First-principles data

orthorhombic Hf3MnIr2 (Cmmm, #65) by r2SCAN => computed band gap 0.0 eV
Ba2LaTaO6 (Cmc21) by r2SCAN => bulk modulus 63 GPa
triclinic Pb2GeSiO6 (P-1, #2) by r2SCAN => volume 14 Å³/atom
orthorhombic GdNiAl4 (Cmcm, #63) by r2SCAN => formation energy -0.6 eV/atom
hexagonal Ba3PtSe5 (P63/mcm, #193) by r2SCAN+rVV10 => formation energy -1.6 eV/atom
tetragonal K3Nb2W2O12 (P-4m2, #115) by PBE => formation energy -2.3 eV/atom
tetragonal Ba2ScHO3 (I4mm, #107) by r2SCAN => net magnetic moment 0.0 μB/atom
orthorhombic TlHfF5 (Amm2, #38) by r2SCAN => volume 15 Å³/atom
triclinic LiB2O3 (P-1, #2) by HSE06 => computed band gap 3.9 eV
monoclinic Na2CoGeO4 (Pc, #7) by r2SCAN => volume 13 Å³/atom; vs experimental value: volume 13.38 Å³/atom (diffraction)
NaMn3O6 (C2/m) by r2SCAN+U => largest atomic moment 3.36 μB, magnetisation 0.00 T, lead of parallel spins over the best other order -9 meV per magnetic atom
trigonal Hf2FeP2 (P-3m1, #164) by r2SCAN+rVV10 => density 10.18 g/cm³, cohesive energy 6.16 eV/atom, states at Fermi level 0.24 per eV per atom
SrPbFe2O6 (Fm-3m) by r2SCAN+rVV10 => volume 11 Å³/atom
LiAuCl2 (R-3m) by DD-r2SCANH with spin-orbit coupling => excess of the least direct gap over the band gap by DD-r2SCANH 0.57 eV
CoFe2S4 (Fd-3m) by PBE => net magnetic moment 0.2 μB/atom
Sc2Tl (P63/mmc) by r2SCAN => volume 23 Å³/atom